rocksalt CsF (space group Fm$\bar{3}$m, #225) by rSCAN -> conduction-band effective mass 0.42 m_e
Pb2ZrSnO6 (space group Pmm2), -1% biaxial strain in the (001) plane by PBE -> cell volume per atom 14.4 Å³/atom
Lu$_{8}$O$_{8}$STe$_{3}$ (space group P4/mmm, #123) by mBJ -> calculated E$_{g}$ 1.51 eV
VNbO$_{4}$ (space group Cmmm, #65), at 16 GPa by PBEsol -> d$_{max}$ from V to its first coordination shell 1.923 Å, relative volume variation -5.875 %
Au4PbSnP4 (space group Amm2) by r2SCAN -> cell volume per atom 20.9 Å³/atom
moissanite-6H (SiC), started as P63mc by PET-MAD-S 1.6 (machine-learned potential) -> ΔE$_{f}$ -0.34 eV atom⁻¹ [experiment: formation enthalpy = -65.2 kJ/mol (6H, 298 K)]
Fe$_{4}$TeSO$_{12}$ (space group Cmmm, #65) by r2SCAN -> density of states N(E) averaged over approximately E$_{F}$ ± 0.4 eV 0.259 states/eV per atom, electron spin polarization in an energy window around E$_{F}$ 23.46 %, largest single-site spin moment (m$_{max}$) 3.383 μ_B
NbWSe$_{3}$Te (space group P3m1, #156), -1% uniaxial strain along [1-100] by r2SCAN+D3(BJ) -> density of states N(E) averaged over approximately E$_{F}$ ± 0.2 eV 0.523 states/eV per atom, E$_{strained}$ − E$_{unstrained}$ 1.078 meV per atom, uniaxial stress (+ tensile, − compressive) -1.481 GPa
NiCuZn$_{2}$ (space group Pmmm, #47), +2.4% biaxial strain in the (010) plane, other dimensions held by vdW-DF-cx -> frequency of the lowest Γ-point optical mode (negative values denote imaginary frequencies) 145.3 cm^-1
AuSn$_{8}$Sb (space group C222, #21) by r2SCAN -> cell volume per atom 27.6 Å³/atom
VWS2Te2 (space group P3m1) by PBE+D3(BJ) -> cell volume per atom 20.1 Å³/atom
Ta$_{2}$Se$_{8}$I (space group I422, #97) by TPSS (remark: doubtful: it includes the strain energy of another functional's geometry) -> ΔE$_{f}$ -0.56 eV atom⁻¹
GaAlO3 (space group Pm-3m) by PBEsol -> density of states N(E) averaged over approximately E$_{F}$ ± 0.2 eV 0.428 states/eV per atom
AlBN$_{2}$ (space group Cm, #8) by PBE -> calculated direct gap E$_{g}$,dir 2.790 eV
wurtzite GaP (space group P6$_{3}$mc, #186) by SCAN (remark: doubtful: it includes the strain energy of another functional's geometry) -> relative energy vs. the sphalerite-type polymorph 9.41 meV per atom
SiGeO$_{4}$ (space group I$\bar{4}$m2, #119) by HSE06 -> calculated direct gap E$_{g}$,dir 5.706 eV
RuAl$_{2}$ (space group Fddd, #70) by r2SCAN -> calculated direct gap E$_{g}$,dir 1.331 eV
tetragonal SrNbO$_{3}$, at 2.5 GPa by PBEsol -> cell volume per atom 12.7 Å³/atom [experiment: SrNbO3 (Pnma) at ambient pressure: volume = 13.07 Å³/atom (diffraction)]
SnO$_{2}$ (space group Fd$\bar{3}$m, #227) by PBEsol -> cell volume per atom 29.9 Å³/atom [experiment: SnO2 (P42/mnm): volume = 11.91 Å³/atom (diffraction)]
Zr3TiSe8 (space group I-42m) by MACE-MPA-0 (machine-learned potential) (remark: without LO-TO splitting) -> highest Γ-point phonon frequency 239 cm^-1
CaSn3O4, sheet by PBE (remark: doubtful) -> electron affinity χ 3.25 eV
Fe$_{6}$ZnGe (space group P2/m, #10) by LDA -> calculated E$_{g}$ 0.00 eV
MoReC$_{2}$Te$_{2}$ (space group P2/m, #10), on the lattice of MoReC2Se2 by LDA (VWN) -> density of states N(E) averaged over approximately E$_{F}$ ± 0.2 eV 0.341 states/eV per atom
Sr$_{2}$CdTeO$_{6}$ (space group C2/m, #12), on the lattice of Sr2MgTeO6 by PBEsol -> mean distance to the closest neighbouring atom 2.019 Å, mean Cd-site bond distance (CN = 6) 2.160 Å